{"formula": "FeCoNi", "sg": "Pmm2", "case": "1 + 1 superlattice", "xc": "WC", "net magnetic moment μ [μB per atom]": 1.6, "lab value": "Fe0.3333Co0.3333Ni0.3333 (alloy, Fm-3m): saturation moment per atom = 1.7 μB (5 K, SQUID magnetometry)"}